Simulation summary

According to r²SCAN, Cs2H2SSe (space group No. 2) has a median energy of optical transitions of 8.255 eV.
At the HSE level, Ti8Co6PdPt (space group No. 10) shows a net magnetization of 0.4 Bohr magnetons per atom.
At the HSE level, CdIn5Al6N12 (space group No. 25) (distant pair) (remark: doubtful: the run may have ended in a false, metastable or unconverged electronic or spin state) shows a calculated largest eigenvalue gap in the neighborhood of the Fermi level of 1.288 eV and a calculated E_gap (HOMO-LUMO) of 0.327 eV.
According to HSE, the (100) TiPtNiZn surface (space group No. 119) (t_film = 3.8 Å) (remark: doubtful) has a N(E) within ~0.2 eV of EF of 0.323 states/eV per atom.
At the GGA-PBEsol level, S at the Cl position (S_Cl) in Tl2InTiCl6 (space group No. 148) (substitution level 1/18) shows a N(E) within ~0.4 eV of EF of 0.387 states/eV per atom, a spin polarization P close to the Fermi level of 78.44 %, a total spin magnetic moment of the cell of 2 μ_B and a maximum site-projected spin moment of 0.728 μ_B.
At the TM level, a neutral Te-on-Hg antisite (Te_Hg) (next to 2 Se and 2 Te) in Hg2Zn4SeTe5 (space group No. 8) (simulation box of 36 atoms) shows a calculated largest eigenvalue gap in the neighborhood of the Fermi level of 0.740 eV and a calculated E_gap (HOMO-LUMO) of 0.740 eV.
As measured, undoped Cu2HgSnS4 (I-42m) has an optical gap of 0.9 eV (at an unstated temperature). According to SCAN, Te at the Sn position (Te_Sn) in velikite (Cu2HgSnS4) (substitution level 1/5) has a calculated largest eigenvalue gap in the neighborhood of the Fermi level of 0.321 eV and a calculated E_gap (HOMO-LUMO) of 0.321 eV.
At the rev-vdW-DF2 level, Ge substituting for Al (site 2 of 5) in Ti2NbAl9 (space group C2/m) (1 in 27) shows a N(E) within ~0.4 eV of EF of 0.337 states/eV per atom.
According to r²SCAN, the (010) surface of Pb5SSe2Te2 (space group C2/m) (4.4 Å film) has an electron affinity χ of 3.2 eV.
According to GGA-PBEsol, the (110) Pt3Ag5 surface (space group No. 123) (t_film = 9.9 Å) has a vacuum work function of 4.9 eV.
According to GGA-PBEsol, the (110) surface of MgPtIn (space group F-43m) (8.9 Å film) has a vacuum work function of 4.1 eV.
At the r2SCAN+rVV10 level, Hf2ZrCrN4 (space group No. 47) shows an enthalpy of formation of -1.7 eV per atom.
At the HSE level, GaAl3P2Sb2 (space group No. 8) shows a minimum nearest-neighbour distance of 2.369 angstrom.
According to r2SCAN+rVV10, Ir at the Pd position (Ir_Pd) in Mg2PdO4 (space group No. 65) (substitution level 1/4) has a calculated largest eigenvalue gap in the neighborhood of the Fermi level of 0.368 eV and a calculated E_gap (HOMO-LUMO) of 0.368 eV.
At the HISS level, the (10-10) ZrTa2 surface (space group No. 194) (t_film = 14.4 Å) shows a calculated E_gap of 0.0 eV.
According to HSE, Ni2AgAl3 (space group No. 156) has a N(E) within ~0.2 eV of EF of 0.321 states/eV per atom.
According to r²SCAN, In substituting for Al in HfFePtAl (space group F-43m) (1 in 8) has a N(E) within ~0.4 eV of EF of 0.588 states/eV per atom, a spin polarization P close to the Fermi level of -1.99 %, a total spin magnetic moment of the cell of 8.33 μ_B and a maximum site-projected spin moment of 1.487 μ_B.
According to HISS, the (100) surface of La2Y2Ge2O (space group I4/mmm) (4.5 Å film) (remark: doubtful: it includes the strain energy of another functional's geometry) has a surface formation energy of 1.0 J m⁻².
According to HISS, Mo at the Pd position (Mo_Pd) in pyrite-type PdSe2 (substitution level 1/8) has a N(E) within ~0.4 eV of EF of 0.422 states/eV per atom.
According to TM, a neutral Al-on-Ti antisite (Al_Ti) in TiAl3 (space group No. 166) (simulation box of 36 atoms) has a N(E) within ~0.4 eV of EF of 0.499 states/eV per atom.
At the GGA-PBEsol level, RuIr3Co (space group No. 12) (remark: without LO-TO splitting) shows a highest-frequency Γ mode without LO–TO splitting of 274 cm⁻¹.
At the BLYP level, Cd at the Si position (Cd_Si) in Ta2Si (space group No. 140) (substitution level 1/8) shows a N(E) within ~0.4 eV of EF of 0.625 states/eV per atom.
At the r²SCAN level, HfTi4C2N3 (space group No. 107) shows an a of 3.070 angstrom and a lattice parameter c of 21.78 angstrom.
In the lab, undoped CaV2O4 (Pnma) shows an optical gap of 0.07 eV (onset of optical conductivity, optical conductivity from reflectivity). At the HSE level, Ti at the vanadium position (Ti_V) in CaV2O4 (space group No. 141) (substitution level 1/8) (remark: doubtful: the cell isn't fully relaxed) shows a calculated largest eigenvalue gap in the neighborhood of the Fermi level of 1.913 eV, a calculated E_gap (HOMO-LUMO) of 1.913 eV, a total spin magnetic moment of the cell of 1 μ_B and a maximum site-projected spin moment of 2.354 μ_B.
According to EAM (force field), the (110) Pd2Ag2Al surface (space group No. 139) (t_film = 8.2 Å) has a surface formation energy of 1.2 J m⁻².
According to r²SCAN, the (100) D0a TiCu3 surface (t_film = 6.4 Å) has a nearest-neighbor distance averaged over all atoms of 2.531 angstrom, a distance between the top and bottom atomic planes of the slab of 4.259 angstrom and a minimum nearest-neighbour distance of 2.518 angstrom.
Measurements on Li2TiF6 (P-31m) find a = 4.88, c = 4.55 Å (Li2ZrF6 type, high-pressure phase). At the GGA-PBEsol level, Li2TiF6 (space group No. 162) shows an a of 4.886 angstrom and a lattice parameter c of 4.432 angstrom.
At the rVV10 level, a neutral Se vacancy (site 2 of 3) in TiSn3S5Se3 (space group P1) (24-atom cell) shows a N(E) within ~0.4 eV of EF of 0.265 states/eV per atom.
At the v2-sregTM level, MoSi2-type Au2Al shows a N(E) within ~0.4 eV of EF of 0.238 states/eV per atom.
According to r2SCAN+D3(BJ), a neutral Bi-on-La antisite (Bi_La) in Rb2LaBiSe4 (space group No. 10) (pure-element reservoirs, 32-atom supercell) has a defect formation energy of 4.7 eV.
According to GGA-PBEsol, Fe at the Ga position (Fe_Ga) (site 3 of 4) in Ga4Al3P2As5 (space group No. 160) (substitution level 1/12) (remark: doubtful: it relaxed to a cell whose proportions differ from the given one's by over 8%) has a substitution energy E_sub of 1.9 eV.
According to HSE, YbNbO4 (space group No. 141) has a bulk modulus K of 147 GPa.